{"formula": "alpha-VIr", "sg": "Cmmm", "xc": "vdW-DF3-opt2", "E_form [eV atom⁻¹]": -0.54}
{"formula": "PrPt", "sg": "Pnma", "lab value": "PrPt (Cmcm): formation enthalpy -206.9 kJ/mol (298 K, high temperature calorimetry)", "xc": "revPBE+D3", "E_form [eV atom⁻¹]": -0.98}
{"formula": "Na2SrGeS4", "sg": "R3c", "lab value": "a = 23.543, c = 6.946 Å (296 K, diffraction)", "xc": "DFT-PBEsol", "lattice constant a [Å]": 23.487, "c lattice constant [Å]": 6.903}
{"formula": "PrAlO3 (praseodymium aluminate)", "sg": "R-3c", "xc": "B3LYP", "remark": "4f levels left out", "calculated minimum direct band gap [eV]": 6.04}
{"formula": "Ag2PdO2", "sg": "Immm", "lab value": "volume 13.56 Å³/atom (diffraction)", "xc": "DFT-PBEsol", "atomic volume [A^3/atom]": 13.3}
{"formula": "alpha-Sn", "sg": "Fd-3m", "lab value": "Sn (alpha-Sn, diamond structure, Fd-3m): highest zone-centre phonon 197 cm⁻¹ (film, Raman spectroscopy)", "xc": "HSE06+D3", "remark": "without LO-TO splitting", "highest Γ-point phonon frequency [cm⁻¹]": 204}
{"formula": "rock-salt silver monofluoride", "sg": "Fm-3m", "case": "using the HSE06-relaxed structure", "lab value": "band gap 2.8 eV (rocksalt, indirect)", "xc": "r2SCAN with independent particles and HSE06's gap, where absorption reaches 1 per μm", "remark": "by direct transitions alone, 1.60 eV above the indirect gap", "calculated optical bandgap (E_g^opt) [eV]": 3.09}
{"formula": "spinel Mn ferrite", "sg": "Fd-3m", "lab value": "MnFe2O4 (Fd-3m): optical gap 1.5 eV (nanostructure, 6 nm, diffuse reflectance)", "xc": "r2SCAN+D3", "remark": "D3 may have made this false", "calculated E_g [eV]": 0.00}
{"formula": "Mn2ZnAs2", "sg": "P-3m1", "xc": "vdW-DF-cx", "remark": "in its own antiferromagnetic order", "net magnetization [μB/atom]": 0.00}
{"formula": "rock-salt CaS", "sg": "Fm-3m", "lab value": "zone-centre TO phonon 229 cm⁻¹", "xc": "BEEF-vdW", "frequency of the q = 0 transverse optical mode [cm⁻¹]": 206}
{"formula": "Cu", "sg": "Fm-3m", "lab value": "C44 75 GPa (from elastic measurements), C66 75.2 GPa (single crystal)", "xc": "AM05", "single-crystal elastic constant C33 [GPa]": 208, "single-crystal elastic constant C44 [GPa]": 95.9, "single-crystal elastic constant C66 [GPa]": 95.9}
{"formula": "BaCuB2O5", "sg": "C2", "xc": "DFT (LDA)", "optical dielectric constant": 4.46}
{"formula": "LuCo3B2", "sg": "P6/mmm", "xc": "r2SCAN+D3", "E_form [eV atom⁻¹]": -0.47}
{"formula": "cotunnite-type SnCl2", "sg": "Pnma", "lab value": "band gap 3.9 eV", "xc": "r2SCANh", "calculated E_g [eV]": 3.98}
{"formula": "YB4 (yttrium tetraboride)", "sg": "P4/mbm", "lab value": "a = 7.09, c = 4.01 Å (tetragonal D1e)", "xc": "DFT-PBEsol", "lattice constant a [Å]": 7.063, "c lattice constant [Å]": 3.990}
{"formula": "UAs2 (uranium diarsenide)", "sg": "P4/nmm", "lab value": "formation enthalpy -252 kJ/mol, or -0.8706 eV/atom (298 K)", "xc": "optB88-vdW", "E_form [eV atom⁻¹]": -0.71}
{"formula": "NbBr5", "sg": "P-1", "case": "on the r2SCAN+rVV10 structure", "lab value": "NbBr5 (phase not stated): band gap 2.0 eV", "xc": "r2SCAN+rVV10 with independent particles and HSE06's gap, where absorption reaches 1 per μm", "remark": "by direct transitions alone, 0.13 eV above the indirect gap", "calculated optical bandgap (E_g^opt) [eV]": 2.54}
{"formula": "cubic sodium chlorate", "lab value": "static permittivity 5.9 (G0_3, at 1.6 MHz)", "xc": "r2SCAN+D4", "static ε_r": 5.0}
{"formula": "Pd2TiIn", "sg": "Fm-3m", "xc": "BLYP", "spin magnetic moment μ_S on the titanium atom [μB]": 0.00}
{"formula": "orthorhombic LaInO3", "sg": "Pnma", "lab value": "a = 5.94, b = 8.216, c = 5.723 Å (295 K, diffraction, on the paper's own axes)", "xc": "DFT (LDA)", "lattice constant a [Å]": 5.895, "lattice parameter b [Å]": 8.124, "c lattice constant [Å]": 5.651}
{"formula": "karrooite (magnesium dititanate)", "lab value": "volume 11.37 Å³/atom (diffraction)", "xc": "vdW-DF3-opt2", "atomic volume [A^3/atom]": 11.4}
{"formula": "α-samarium", "sg": "R-3m", "lab value": "volume 33.12 Å³/atom (diffraction)", "xc": "BEEF-vdW", "atomic volume [A^3/atom]": 34.0}
{"formula": "cubic strontium fluoride", "lab value": "a = 5.79 Å (CaF2 type)", "xc": "SCAN", "lattice constant a [Å]": 5.758}
{"formula": "gray arsenic", "sg": "R-3m", "lab value": "Young's modulus 75.8 GPa, C11 130 GPa (trigonal, single crystal, 298 K), C12 30.3 GPa (trigonal, single crystal, 298 K), C13 62.3 GPa (α-As)", "xc": "vdW-DF2", "remark": "it relaxed far from the starting structure", "isotropic modulus of rigidity [GPa]": 11.3, "polycrystalline Young's modulus E [GPa]": 28.8, "isotropic Poisson ratio ν": 0.276, "single-crystal elastic constant C11 [GPa]": 83.4, "single-crystal elastic constant C12 [GPa]": 23.7, "single-crystal elastic constant C13 [GPa]": 17.3}